{"formula": "Fe-Co-Pd compound FeCoPd", "sg": "P3m1", "xc": "PBEsol", "magnetic moment [μ_B/atom]": 1.55}
{"formula": "ReSeTe", "sg": "P-6m2", "xc": "optB88-vdW", "mean density of states in a window of roughly ±0.2 eV centred on EF [states/eV per atom]": 0.953, "elastic constant C11 [GPa]": 60.01, "elastic constant C12 [GPa]": 63.92, "elastic constant C13 [GPa]": 11.81, "elastic constant C33 [GPa]": 47.14, "elastic constant C44 [GPa]": 12.91}
{"formula": "Pb₂HfNbO₆ (lead hafnium niobium oxide)", "sg": "P4/mmm", "case": "(110) in-plane biaxial strain of +2.4%, no out-of-plane cell relaxation", "xc": "PBEsol", "avg. NN distance rNN [Å]": 2.218, "min. Hf–1NN distance [Å]": 2.075, "longest Hf bond length in the first coordination shell [Å]": 2.117}
{"formula": "BaSrGe₆ (barium strontium germanide)", "sg": "Fm-3m", "xc": "PET-MAD-S 1.6 (machine-learned potential)", "remark": "without LO-TO splitting", "top zone-centre optical mode [cm^-1]": 176}
{"formula": "Sr₂SnTiO₆ (strontium tin titanium oxide)", "sg": "P4/mmm", "case": "at 12 gigapascals", "xc": "LDA", "V/N [A^3/atom]": 11.7}
{"formula": "FeB-type titanium monosilicide", "case": "+1.5% (001) biaxial strain", "xc": "PET-MAD-S 1.6 (machine-learned potential)", "E_strain [meV per atom]": 6.089, "mean in-plane normal stress in the tension-positive convention [GPa]": 4.288}
{"formula": "cadmium metastannate (CdSnO₃)", "sg": "Cm", "case": "+1% (100) biaxial strain", "xc": "HSE06@PBE", "calculated direct band gap [eV]": 1.780, "measured": "unstrained CdSnO3 (Pnma): band gap = 3.0 eV (powder)"}
{"formula": "WMo3SSe7", "case": "sheet, +2% biaxial strain in its plane", "xc": "PBE", "calculated energy gap [eV]": 1.27}
{"formula": "ScGa₂Al₃N₆ (scandium gallium aluminum nitride)", "sg": "P3m1", "xc": "LDA", "electron effective mass m* [m0]": 0.95}
{"formula": "Ba₂ZrTiO₆ (barium zirconium titanium oxide)", "sg": "Pmm2", "xc": "PBEsol", "cell parameter a [Å]": 4.102, "unit cell dimension b [Å]": 8.110, "lattice constant c [Å]": 4.162, "theoretical density [g/cm^3]": 6.114, "avg. NN distance rNN [Å]": 2.139, "min. Ba–1NN distance [Å]": 2.815}
{"formula": "LuIn2Al", "sg": "P4/mmm", "xc": "PBEsol", "wavenumber of the lowest-lying optical phonon at the Brillouin zone centre (negative if imaginary) [cm^-1]": 93.67}
{"formula": "Mg2Zn2S3Se", "sg": "P3m1", "xc": "r2SCAN", "V/N [A^3/atom]": 21.9}
{"formula": "chalcopyrite copper gallium diselenide", "sg": "I-42d", "case": "at 3 gigapascals", "xc": "PET-OMat-S (machine-learned potential)", "remark": "without LO-TO splitting", "top zone-centre optical mode [cm^-1]": 246, "measured": "CuGaSe2 (I-42d) at ambient pressure: highest zone-centre phonon = 257 cm⁻¹ (polarised infrared reflectivity)"}
{"formula": "Zr₃TiO₈ (zirconium titanium oxide)", "sg": "I-42m", "xc": "PBE+SOC", "calculated direct band gap [eV]": 3.477}
{"formula": "SnSb2S2Te2", "case": "sheet, +1% biaxial strain in its plane", "xc": "PET-OMAD-S (machine-learned potential)", "wavenumber of the lowest-lying optical phonon at the Brillouin zone centre (negative if imaginary) [cm^-1]": 26.37}
{"formula": "D019 Mg₃Al", "xc": "PBEsol", "remark": "doubtful", "mean density of states in a window of roughly ±0.2 eV centred on EF [states/eV per atom]": 0.460}